Calculated properties

HISS run on monoclinic Ag2SiTe3 (space group Cm, #8) finished: theoretical widest band gap in the vicinity of the Fermi level = 1.722 eV, theoretical occupied-unoccupied gap = 1.722 eV
B1WC run on rhombohedral FrPbF3 (space group R3c, #161), Ga on the Pb site (Ga(Pb)), 1 in 6 (remark: doubtful: the run may have ended in a false, metastable or unconverged electronic or spin state) finished: theoretical widest band gap in the vicinity of the Fermi level = 3.193 eV, theoretical occupied-unoccupied gap = 0.000 eV, total spin magnetic moment of the cell = 0.500 μ_B, highest spin magnetic moment among all atomic sites = 0.211 μ_B
r2SCAN run on tetragonal KNaHgTe2 (space group I-4m2, #119), neutral Hg on the Te site (Hg(Te)), 25-atom cell finished: theoretical widest band gap in the vicinity of the Fermi level = 0.814 eV, theoretical occupied-unoccupied gap = 0.814 eV
r2SCAN+rVV10 run on Ba2Zn2AsSbF2 (space group P4mm), neutral Sb vacancy, 32-atom cell finished: theoretical widest band gap in the vicinity of the Fermi level = 0.430 eV, theoretical occupied-unoccupied gap = 0.000 eV
HSE06 run on Zn2SSe (space group Cm), P substituting for S (site 1 of 3), 1 in 9 finished: theoretical widest band gap in the vicinity of the Fermi level = 2.494 eV, theoretical occupied-unoccupied gap = 0.000 eV
r2SCAN+rVV10 run on Zr2FePtSb2 (space group I-42d), Ru substituting for Fe, 1 in 4 finished: theoretical widest band gap in the vicinity of the Fermi level = 1.147 eV, theoretical occupied-unoccupied gap = 1.147 eV
HISS run on triclinic K3Na3Pt3SbTe5 (space group P1, #1), far pair finished: theoretical widest band gap in the vicinity of the Fermi level = 0.798 eV, theoretical occupied-unoccupied gap = 0.798 eV, total spin magnetic moment of the cell = 2 μ_B, highest spin magnetic moment among all atomic sites = 0.287 μ_B
PBE0 run on orthorhombic ZnSiN2 (space group Pna21), Ru substituting for Zn, 12.5% Ru finished: theoretical widest band gap in the vicinity of the Fermi level = 3.103 eV, theoretical occupied-unoccupied gap = 3.103 eV, total spin magnetic moment of the cell = 2 μ_B, highest spin magnetic moment among all atomic sites = 1.264 μ_B
HSE06 run on monoclinic SnGe2Te3 (space group Cm, #8) finished: theoretical widest band gap in the vicinity of the Fermi level = 0.640 eV, theoretical occupied-unoccupied gap = 0.640 eV
HSE06 run on CsAg3Br6 (space group P1), neutral Br vacancy (site 6 of 6), 30-atom cell finished: theoretical widest band gap in the vicinity of the Fermi level = 2.477 eV
rVV10 run on β-SeO2 (space group Pmc21), Fe substituting for Se (site 1 of 2), 12.5% Fe finished: theoretical widest band gap in the vicinity of the Fermi level = 0.720 eV, theoretical occupied-unoccupied gap = 0.241 eV
B3PW91 run on monoclinic MgZn3S2Te2 (space group Pm, #6), As on the Te site (As(Te)) (next to 2 Mg and 2 Zn), 12.5% As (remark: doubtful) finished: theoretical widest band gap in the vicinity of the Fermi level = 1.005 eV, total spin magnetic moment of the cell = 0.500 μ_B, highest spin magnetic moment among all atomic sites = 0.171 μ_B
LDA run on wurtzite GaP (space group P6_3mc, #186) finished: theoretical widest band gap in the vicinity of the Fermi level = 1.186 eV, theoretical occupied-unoccupied gap = 1.186 eV; vs experiment: GaP (wurtzite, P63mc): band gap = 2.13 eV (nanostructure, 4 K)
RS-DDH run on Li2In2STe3 (space group C2), neutral In vacancy, 32-atom cell finished: theoretical widest band gap in the vicinity of the Fermi level = 1.263 eV, theoretical occupied-unoccupied gap = 1.263 eV, total spin magnetic moment of the cell = 1 μ_B, highest spin magnetic moment among all atomic sites = 0.288 μ_B
MS0 run on monoclinic GaSi3C3N (space group Pm, #6), Sb on the C site (Sb(C)) (site 2 of 3), 1 in 12 finished: theoretical widest band gap in the vicinity of the Fermi level = 2.564 eV, theoretical occupied-unoccupied gap = 0.000 eV
HSE12 run on orthorhombic Ca3MnN3 (space group Cmcm, #63) finished: theoretical widest band gap in the vicinity of the Fermi level = 1.951 eV, theoretical occupied-unoccupied gap = 1.951 eV, highest spin magnetic moment among all atomic sites = 2.114 μ_B